Simulation summary

Compound & Space group & System & experimental value & Theory & Remark & Result \\
\hline
ScZrRuCo & P4mm, No. 99 & - & - & DFT-HSE06 & doubtful & highest spin moment of any atom 1.466 μ_B \\
CoAl2TeO8 & Cmmm & (010) surface, 9.5 Å film & - & HSE12s & - & highest spin moment of any atom 1.331 μ_B \\
inverse spinel CuGa₂O₄ & Imma, No. 74 & - & - & LDA+U & - & highest spin moment of any atom 0.718 μ_B \\
rhombohedral NdAl₃B₄O₁₂ & - & - & - & DFT-PBEsol & - & highest spin moment of any atom 2.888 μ_B \\
Cs₂Mn₃Te₄ & Ibam, No. 72 & - & - & DFT (LDA) & not the ground state & highest spin moment of any atom 4.645 μ_B \\
K2TlFeO4 & I-4 & - & - & PBEsol+U & not the ground state & highest spin moment of any atom 3.676 μ_B \\
ilmenite-type NiTiO₃ & - & - & ordered moment 2.25 μB (powder, for Ni, neutron diffraction) & DFT-HSE06 & - & highest spin moment of any atom 1.713 μ_B; median of the energy distribution of optical transitions 8.214 eV \\
Mg₆Cd₁₅SbTe₂₀ & Cm, No. 8 & - & - & r2SCAN+D3(BJ) & doubtful: the moment doesn't fit the electron count, so bands are partly filled on this k-mesh & highest spin moment of any atom 0.123 μ_B \\
U₂N₂Te(101) slab & I4/mmm, No. 139 & t_film = 11.0 Å & - & HISS & - & highest spin moment of any atom 1.645 μ_B \\
Cs₂MoF₅ & P4/mmm, No. 123 & - & - & Hartree-Fock & - & highest spin moment of any atom 2.723 μ_B \\
Na₂MnTeO₆ & R3, No. 146 & - & - & DFT-r2SCAN & - & highest spin moment of any atom 2.641 μ_B \\
CuF₃ & - & freestanding sheet & - & DFT-PBEsol & - & highest spin moment of any atom 1.097 μ_B \\